First-principles data

Ti4MoAl3 (Cm), biaxially strained by -3% in the ordered crystal's own (100) plane
functional: r2SCAN
DOS within ~0.4 eV of E_F: 0.869 states/eV per atom

rock-salt lanthanum monoarsenide (Fm-3m), neutral La-site vacancy, simulation box of 32 atoms
functional: PBE
DOS within ~0.4 eV of E_F: 0.377 states/eV per atom

ZrTiN2 (R-3m)
functional: optB86b-vdW
DOS within ~0.4 eV of E_F: 0.368 states/eV per atom

HfZrW4 (F-43m)
functional: optB88-vdW
DOS within ~0.4 eV of E_F: 0.497 states/eV per atom

MnP-type palladium monosilicide
functional: rev-vdW-DF2
DOS within ~0.4 eV of E_F: 0.273 states/eV per atom

ZrWMo2Si4 (Pmm2), Sc atom occupying a W lattice site, 1/4 substitution
functional: PBE
DOS within ~0.4 eV of E_F: 0.475 states/eV per atom

nickel
functional: PBE
DOS within ~0.4 eV of E_F: 1.537 states/eV per atom
spin polarization P close to the Fermi level: -69.00 %
maximum local spin moment: 0.657 μB
experiment: ordered moment = 0.6 μB (for Ni, reduced to saturation at 0 K)

L12 Ni3Mn (Pm-3m)
functional: PBEsol
DOS within ~0.4 eV of E_F: 1.043 states/eV per atom
spin polarization P close to the Fermi level: 16.11 %
maximum local spin moment: 3.063 μB
experiment: ordered moment = 3.2 μB (for Mn, ordered alloy)